Simulation summary

- NiFeO3(OH) (space group Pc): r2SCAN+rVV10 calculated electronic band gap 0.47 eV
- Ba2PdO3 (space group Immm): hybrid DFT (HSE06) calculated electronic band gap 1.71 eV
- Th(SO4)(SeO4) (space group I-4m2): DFT (r2SCAN) calculated electronic band gap 4.89 eV
- CsRuSe2 (space group Fddd): DFT (r2SCAN) calculated electronic band gap 0.28 eV
- Rb2AgInI6 (space group P21/c): hybrid DFT (HSE06) calculated electronic band gap 1.36 eV
- B1 RbF: DD-r2SCANH with spin-orbit coupling calculated electronic band gap 11.07 eV; vs experiment: band gap 10.3 eV (NaCl structure)
- Ag4I3Br (space group I4/mmm): hybrid DFT (HSE06) calculated electronic band gap 1.62 eV
- CaGd2Se4 (space group Fd-3m): DFT (r2SCAN) calculated electronic band gap 2.56 eV
- SnGeS2 (space group Cm): GW (G₀W₀@r2SCAN) calculated electronic band gap 1.71 eV
- LiYSiO4 (space group Pnma): hybrid DFT (HSE06) calculated electronic band gap 6.64 eV
- W2FeCoSi2 (space group Ama2): DFT (r2SCAN) calculated electronic band gap 0.00 eV
- Tm3AlS6 (space group R-3): hybrid DFT (HSE06) (remark: 4f levels left out) calculated electronic band gap 3.06 eV
- Li4Sb2S5 (space group C2/m): DFT (r2SCAN) calculated electronic band gap 0.50 eV
- spinel ZnSc2S4: DD-r2SCANH with spin-orbit coupling calculated electronic band gap 1.85 eV; vs experiment: band gap 2.07 eV (powder, diffuse reflectance)
- Ba3La2Sb2Se3 (space group R3m): hybrid DFT (HSE06) calculated electronic band gap 0.92 eV
- NiNb4S8 (space group P63/mmc): DFT (r2SCAN) calculated electronic band gap 0.00 eV
- FeSb (space group P63/mmc): DFT (PBEsol) calculated electronic band gap 0.00 eV
- NaLi2AlH6 (space group C2/c): DFT (r2SCAN) calculated electronic band gap 3.37 eV
- K4IrO3Te (space group P42/mmc): DFT (r2SCAN) calculated electronic band gap 0.00 eV
- CsHgSb (space group P-6m2): hybrid DFT (HSE06) calculated electronic band gap 0.00 eV
- ZnGeF6 (space group Pnn2): DD-RSH-CAM with spin-orbit coupling calculated electronic band gap 12.50 eV
- Na2SrTiO4 (space group I-42m): r2SCANh calculated electronic band gap 5.55 eV
- HB3O5 (space group P21): DFT (PBE) calculated electronic band gap 7.18 eV
- TlHgF3 (space group Pm-3m): DD-r2SCANH with spin-orbit coupling calculated electronic band gap 4.80 eV